DFT results

[r2SCAN] Pt₃In (space group I4/mmm, No. 139), +1.6% uniaxial strain along [110]: unit-cell parameter a = 4.111 Å, lattice parameter c = 7.747 Å, mass per unit volume = 17.76 g/cc, mean nearest-neighbour (NN) spacing = 2.824 Å, minimum distance from In to its nearest neighbors = 2.824 Å, longest In bond length in the first coordination shell = 2.932 Å [experiment: unstrained Pt3In (yixunite, Pm-3m): density = 18.33 g/cm³]
[r2SCAN] TaNbW2Ru4Co8 (space group I4mm): unit-cell parameter a = 5.224 Å, lattice parameter c = 14.66 Å, mass per unit volume = 12.60 g/cc, mean nearest-neighbour (NN) spacing = 2.549 Å
[PBEsol] Na₂TaBiO₆ (space group R3, No. 146): unit-cell parameter a = 5.592 Å, lattice parameter c = 13.84 Å, mass per unit volume = 7.069 g/cc, mean nearest-neighbour (NN) spacing = 2.060 Å
[r2SCAN] MoAl12 (space group Im-3): unit-cell parameter a = 7.530 Å, mass per unit volume = 3.265 g/cc, mean nearest-neighbour (NN) spacing = 2.709 Å [experiment: a = 7.575 Å (body-centred cubic), density = 3.28 g/cm³ (pycnometric)]
[r2SCAN] Ag3CuRu2 (space group Amm2): unit-cell parameter a = 4.670 Å, lattice parameter b = 2.719 Å, lattice parameter c = 14.66 Å, mass per unit volume = 10.51 g/cc, mean nearest-neighbour (NN) spacing = 2.705 Å, minimum distance from Ru to its nearest neighbors = 2.675 Å
[r2SCAN] UH2O4 (space group Cmce), +2% biaxial strain in the (100) plane: unit-cell parameter a = 4.195 Å, lattice parameter b = 10.52 Å, lattice parameter c = 7.036 Å, mass per unit volume = 6.505 g/cc, mean nearest-neighbour (NN) spacing = 1.322 Å, out-of-plane strain ε_⊥ for the (100) orientation = -0.857 % [experiment: UH2O4 (Cmce): a = 4.242, b = 10.302, c = 6.868 Å (single crystal, single-crystal X-ray diffraction, on the paper's own axes); unstrained UH2O4 (α, Cmce): density = 6.73 g/cm³]
[r2SCAN] ordered RuGe₀.₅Si₀.₅ (space group P2₁, No. 4), -1.2% biaxial strain in the (010) plane: unit-cell parameter a = 4.719 Å, lattice parameter b = 4.852 Å, lattice parameter c = 4.737 Å, mass per unit volume = 9.276 g/cc, mean nearest-neighbour (NN) spacing = 2.406 Å, minimum distance from Ru to its nearest neighbors = 2.394 Å
[PBEsol] Sc6AsS4 (space group Cmcm): unit-cell parameter a = 3.646 Å, lattice parameter b = 11.88 Å, lattice parameter c = 18.23 Å, mass per unit volume = 3.977 g/cc, mean nearest-neighbour (NN) spacing = 2.511 Å
[r2SCAN] Hf₄ZrN₄ (space group I4/m, No. 87): unit-cell parameter a = 7.202 Å, lattice parameter c = 4.504 Å, mass per unit volume = 12.24 g/cc, mean nearest-neighbour (NN) spacing = 2.217 Å, minimum distance from Hf to its nearest neighbors = 2.203 Å, longest Hf bond length in the first coordination shell = 2.262 Å
[r2SCAN] Fe₂Rh₅Pt (space group I4/mmm, No. 139), +1.5% biaxial strain in the (001) plane: unit-cell parameter a = 5.455 Å, lattice parameter c = 7.458 Å, mass per unit volume = 12.29 g/cc, mean nearest-neighbour (NN) spacing = 2.682 Å, minimum distance from Rh to its nearest neighbors = 2.682 Å, longest Rh bond length in the first coordination shell = 2.727 Å
[PBEsol] CoNi₅ (space group C2/m, No. 12), +2% biaxial strain in the (001) plane: unit-cell parameter a = 4.325 Å, lattice parameter b = 7.486 Å, lattice parameter c = 4.208 Å, mass per unit volume = 9.149 g/cc, mean nearest-neighbour (NN) spacing = 2.443 Å, minimum distance from Ni to its nearest neighbors = 2.442 Å
[r2SCAN] Cu2CdTiSe2Te2 (space group Fmm2): unit-cell parameter a = 8.419 Å, lattice parameter b = 8.452 Å, lattice parameter c = 11.70 Å, mass per unit volume = 5.591 g/cc, mean nearest-neighbour (NN) spacing = 2.501 Å